Ni2HfSi2 [I4/mmm, #139] (uniaxial strain ∥ [110]: +1%, transverse dimensions constant) was studied in SG4, where its density of states within about 0.2 eV of the Fermi level equals 0.523 states/eV per atom, its energy relative to the unstrained cell equals 1.082 meV/atom and its uniaxial stress, positive in tension equals 2.805 GPa.
Within r²SCAN, Al2MgCo4Mn [Pmmm, #47] (remark: doubtful) is found to have a density of states within about 0.2 eV of the Fermi level of 0.417 states/eV per atom, a spin polarisation near the Fermi level of 43.45 % and a largest spin moment on one atom of 3.163 μB.
hafnium(II) oxide [P-62m, #189] (-3% axial strain in the [11-20] direction) was studied in r2SCAN+SOC, where its calculated smallest direct gap equals 0.304 eV.
HfLaPO6 [P312, #149] was studied in SCAN, where its mean electron mass equals 0.64 m_e.
Within HSE06, Cu2Cr3NbS8 [R-3m] is found to have a volume of 17.7 Å³/atom.
CrZn3Se4 [P-43m] (spins ferromagnetic) was studied in r²SCAN (remark: doubtful: it includes the strain energy of another functional's geometry), where its energy of formation equals -0.60 eV/atom.
Within MACE-MPA-0 (machine-learned potential), In2CuLiSe4 [I-42m, #121] is found to have an elastic constant C44 of 23.83 GPa, a Poisson's ratio (Hill average) of 0.316, a longitudinal speed of sound in a polycrystal of 3.507 km/s, a transverse speed of sound in a polycrystal of 1.818 km/s and an elastic Debye temperature of 204.4 K.
Within LAK, HfSrSb [I4/mmm, #139] (remark: doubtful: it includes the strain energy of another functional's geometry) is found to have an energy of formation of -0.56 eV/atom.
Within rSCAN, CuAu [Pm-3m, #221] is found to have a volume of 14.6 Å³/atom. Measurements on CuAu (P4/mmm) find a volume of 14.39 Å³/atom (diffraction).
Within LDA, Al5PtCo2Ag2 [C2/m, #12] (remark: doubtful: it includes the strain energy of another functional's geometry) is found to have an energy of formation of -0.44 eV/atom.
Within PBEsol, SmNaK2Cl6 [Fm-3m, #225] is found to have an energy of formation of -1.98 eV/atom.
CuIrC4 [Cmmm, #65] was studied in PBEsol+SOC, where its density of states within about 0.2 eV of the Fermi level equals 0.503 states/eV per atom.